Computed values

| crystal | space group | case | theory | remark | result | experiment |
|---|---|---|---|---|---|---|
| CN | No. 58 | +1% uniaxial strain along [010] | HSE06 hybrid DFT | - | computed energy gap 5.34 eV | - |
| SbSeH | No. 2 | - | HSE06 hybrid DFT | - | computed energy gap 0.00 eV | - |
| CuInTe₂ | No. 122 | -3% uniaxial strain along [100], other dimensions held | DFT (PBEsol) | - | lowest optical-branch frequency at the BZ center (negative for an imaginary mode) 44.39 cm⁻¹ | - |
| SrHfO₃ | No. 12 | - | HSE06 hybrid DFT | - | computed minimum direct band gap 5.296 eV | SrHfO3 (Pnma): band gap = 6.1 eV (film, spectroscopic ellipsometry) |
| AuAsS₂ | No. 8 | - | DFT-LDA | doubtful: it relaxed to a cell whose proportions differ from the given one's by over 8% | cell volume per atom 20.6 Å³ per atom | - |
| InTaO₄ | No. 109 | - | HSE06 hybrid DFT | - | ΔEf -2.42 eV per atom | - |
| Cs₂ScLuS₄ | No. 164 | - | r2SCAN meta-GGA | - | lowest optical-branch frequency at the BZ center (negative for an imaginary mode) 42.80 cm⁻¹; mean electronic dielectric constant ε∞ 5.018; n∞ (orientational average) 2.240; signed birefringence (nε − nω) -0.161 | - |
| TiRhCuAl | No. 216 | - | HSE06 hybrid DFT | doubtful: it includes the strain energy of another functional's geometry | ΔEf -0.73 eV per atom | - |
| Sr₃BAsO₃ | No. 194 | - | SevenNet-l3i5 (machine-learned potential) | - | elastic stiffness constant C44 26.84 GPa; νH 0.254; polycrystalline longitudinal sound velocity 4.930 km/s; transverse sound velocity vt of the polycrystalline aggregate 2.833 km/s; θD from elastic constants 344.4 K | - |
| GaSCl | No. 11 | - | PET-OMat-S+D3(BJ) (machine-learned potential) | without LO-TO splitting | highest-frequency Γ mode without LO–TO splitting 426 cm⁻¹ | - |
| Pt₂Ge₂TeS | No. 4 | - | PET-MAD-S 1.6 (machine-learned potential) | - | bulk modulus K 126 GPa | - |
| Mn₂CoGa | No. 99 | on the lattice of Mn2CoAl | r2SCAN meta-GGA | doubtful: a reported test of magnetic order or of stability may not show what is said of it | largest single-site spin moment (m_max) 3.440 Bohr magnetons | - |
| AlB₃P₄ | No. 8 | -0.8% biaxial strain in the (010) plane | EV93 | - | computed energy gap 0.81 eV | - |
| Ti2WIn | P4/mmm | +3% uniaxial strain along [110] | MS2 | - | density of states N(E) averaged over approximately EF ± 0.2 eV 0.611 states/eV per atom; ⟨vF⟩ 3.498 10⁵ m/s | - |
| YSeCl | F-43m | - | DFT (PBEsol) | - | lowest optical-branch frequency at the BZ center (negative for an imaginary mode) 140.3 cm⁻¹; mean electronic dielectric constant ε∞ 6.117; absorption edge at α = 10 μm⁻¹ 2.992 eV; power reflection coefficient at 589 nm 23.05 %; refractive index at 589 nm 2.847; extinction coefficient κ (λ = 589 nm) 0.000 | - |
| IrCuAl₂ | No. 225 | - | r2SCAN meta-GGA | - | electron-phonon interaction constant lambda 0.593; mean free path le of conduction electrons at 300 K 9.787 nm | - |